Simulation summary

Experimentally, SrAu2Si2 (I4/mmm) has a volume of 19.36 Å³/atom (diffraction). r2SCAN predicts that SrAu2Si2 in #139 has an average volume per atom of 19.9 A^3/atom.

r²SCAN+rVV10 predicts that AuGe2SbTe4 in #65 has a ρ of 7.61 g/cc, a formation energy ΔEcp relative to the most competing phases of 71 meV per atom, an energy of cohesion of 3.11 eV atom⁻¹ and a total density of states (TDOS) at EF of 0.25 per eV per atom.

strained cells' levels (r²SCAN, without spin-orbit coupling) predicts that ZnBe4Se5 in #119 (temperature: 300, bands: hse06, carriers: holes, doping: 19) has a valence-band deformation potential of 3.1 eV.

r2SCAN gives cubic Cs2PdBr6 (gap: HSE06, wavelength: 589, thickness: 500) a calculated Kane parameter Ep for the transition across the lowest direct bandgap of 0.00 eV.

r2SCAN predicts that AuIn in #194 has a ρ of 11.59 g/cc, a formation energy ΔEcp relative to the most competing phases of -20 meV per atom, an energy of cohesion of 3.19 eV atom⁻¹ and a total density of states (TDOS) at EF of 0.41 per eV per atom.

HSE06 with spin-orbit coupling gives Ag2ZnTiS4 in I-4 a calculated band gap of 2.06 eV.

r2SCAN gives La2AsTe in #166 a ρ of 6.24 g/cc, a formation energy ΔEcp relative to the most competing phases of -14 meV per atom, an energy of cohesion of 5.15 eV atom⁻¹ and a total density of states (TDOS) at EF of 0.45 per eV per atom.

In experiments on Fe2B (I4/mcm), the saturation moment per atom is 1.28 μB (Al2Cu type, bulk magnetic measurements). r2SCAN gives CuAl2-type Fe2B a net magnetic moment μ of 1.55 μB/atom.

r2SCAN gives ZnIn2I4 in P21 an E_f of -0.60 eV atom⁻¹.

PBEsol predicts that NbPdCu4 in #216 has an electron-phonon-coupling-weighted log-average phonon energy of 16.2 meV, a λL (clean limit) of 64 nm, a ξ0 (clean limit) of 128 nm, a superconducting gap anisotropy on the Fermi surface of 60 % and a λ⟨ω²⟩ of 175 meV².

r²SCAN+rVV10 gives Ba2BiSb2 in Immm an E_f of -1.02 eV atom⁻¹.

r2SCAN predicts that PbZrO3 in #167 has a net magnetic moment μ of 0.00 μB/atom.

r2SCAN predicts that Li2TmCuO4 in C2/m has a ρ of 6.21 g/cc and a formation energy ΔEcp relative to the most competing phases of 82 meV per atom.

r²SCAN+rVV10 predicts that Cs2Mo2O7 in #14 has a ρ of 5.15 g/cc, a formation energy ΔEcp relative to the most competing phases of 11 meV per atom and an energy of cohesion of 5.32 eV atom⁻¹.

Experimentally, ZnS (F-43m) has a hole mass of 0.59 m_e (zincblende, 300 K). r2SCAN predicts that zincblende ZnS has a mh* along the heaviest direction of 0.757 m0 and a splitting between the top two valence bands at the VBM of 0.00 eV.

r²SCAN+rVV10 predicts that CsGaI3 in #164 has an E_f of -1.09 eV atom⁻¹.